With HSEsol, we obtain for CoHf2Ge2 (space group P4/mbm) a computed bandgap energy of 0.0 eV. With HSE12s, we obtain for Ni2PdCo (space group P4/mmm) a computed bandgap energy of 0.0 eV. Calculations on the (100) surface plane of ZnAuFe (space group P4/nmm) (11.8-Å-thick slab) with DFT-PBEsol yield a computed bandgap energy of 0.0 eV. With HSE06+D3(BJ), we obtain for SnSi3S4Te4 (space group P1) a computed bandgap energy of 2.0 eV. With hybrid DFT (HSE06), we obtain for the (100) surface of Ba4Bi2S (space group C2/m) (12.3 Å film) a computed bandgap energy of 0.5 eV. With M08-SO, we obtain for Pb4Cd3Te3Se4 (space group Cm) a computed bandgap energy of 2.5 eV. With DFT-PBEsol, we obtain for the (10-11) surface plane of SnV (space group P6/mmm) (7.6-Å-thick slab) a computed bandgap energy of 0.0 eV. Calculations on the (10-10) surface of SrNiCu2 (space group R-3m) (4.7 Å film) with hybrid DFT (HSE06) yield a computed bandgap energy of 0.0 eV. With hybrid DFT (HSE06), we obtain for the (010) surface of CuInS2 (space group Pnma) (9.5 Å film) a computed bandgap energy of 1.4 eV. Experimentally, bulk CuInS2 (chalcopyrite, I-42d) has a band gap of 1.53 eV (300 K). Calculations on AuMgP (space group P3m1) with vdW-DF3-opt1 yield a computed bandgap energy of 0.0 eV. With hybrid DFT (HSE06), we obtain for the (10-10) surface plane of ZnAgHf (space group P-62m) (13.4-Å-thick slab) a computed bandgap energy of 0.0 eV. Calculations on Pb5Sn7Au2Ni6 (space group Pm) with HSEsol yield a computed bandgap energy of 0.0 eV. Calculations on ThNa2F6 (space group P321) with hybrid DFT (HSE06) yield a computed bandgap energy of 9.0 eV. With HISS, we obtain for the (100) surface plane of PdBaSi3 (space group I4mm) (8.7-Å-thick slab) a computed bandgap energy of 0.0 eV. Calculations on the (100) surface of Hf6MoAl (space group I4/mmm) (9.0 Å film) with hybrid DFT (HSE06) yield a computed bandgap energy of 0.0 eV. Calculations on a sheet of SnGeSe4 (space group C2/c) (number of layers: 1) with DFT (r2SCAN) yield a computed bandgap energy of 0.7 eV. Calculations on a sheet of ReMoS3Te (space group Pmn21) (number of layers: 4) with HSE06+D3(BJ) yield a computed bandgap energy of 0.0 eV. Calculations on the (110) surface plane of GaCo2Ta (space group Fm-3m) (6.2-Å-thick slab) with DFT-PBEsol yield a computed bandgap energy of 0.0 eV. With rev-vdW-DF2+SOC, we obtain for the (100) surface plane of CrAs2 (space group C2/m) (3.8-Å-thick slab) a computed bandgap energy of 0.0 eV. Calculations on AuSbTe (space group C2/c) with hybrid DFT (HSE06) yield a computed bandgap energy of 0.8 eV. With DFT-PBEsol, we obtain for BiAuSr (space group P63mc) a computed bandgap energy of 0.0 eV. Calculations on SnPb4S5 (space group R-3m) with hybrid DFT (HSE06) yield a computed bandgap energy of 0.4 eV. Experimentally, Pb0.8Sn0.2S (alloy, Pnma) has a band gap of 1.22 eV (295 K, diffuse reflectance). With HSE12s, we obtain for Pt2HfMgSb2 (space group I-42d) a computed bandgap energy of 0.2 eV. With SOGGA, we obtain for the (010) surface plane of Zn2MgS2Se (space group Imm2) (11.8-Å-thick slab) a computed bandgap energy of 2.1 eV. Calculations on WHf3C4 (space group C2/m) with HISS yield a computed bandgap energy of 0.0 eV. With hybrid DFT (HSE06), we obtain for the (100) surface plane of SnPb4S3Se2 (space group Imm2) (8.4-Å-thick slab) a computed bandgap energy of 1.6 eV. With OFR2, we obtain for Sn3HfO8 (space group P2) a computed bandgap energy of 2.5 eV. Calculations on the (110) surface plane of Fe4MoHf5 (space group P4/mmm) (4.4-Å-thick slab) with DFT-PBEsol yield a computed bandgap energy of 0.0 eV. Calculations on the (11-20) surface plane of TiHfN (space group P3m1) (12.4-Å-thick slab) with DFT (r2SCAN) yield a computed bandgap energy of 0.0 eV. Calculations on a sheet of Mo2Te2SeS with GW (G₀W₀@PBE) yield a computed bandgap energy of 2.0 eV. With PBEsol+D3(BJ), we obtain for SnGaCu2La (space group P4/nmm) a computed bandgap energy of 0.0 eV. With HSE12s, we obtain for the (11-20) surface of Cs2TcF6 (space group P-3m1) (12.4 Å film) a computed bandgap energy of 0.0 eV.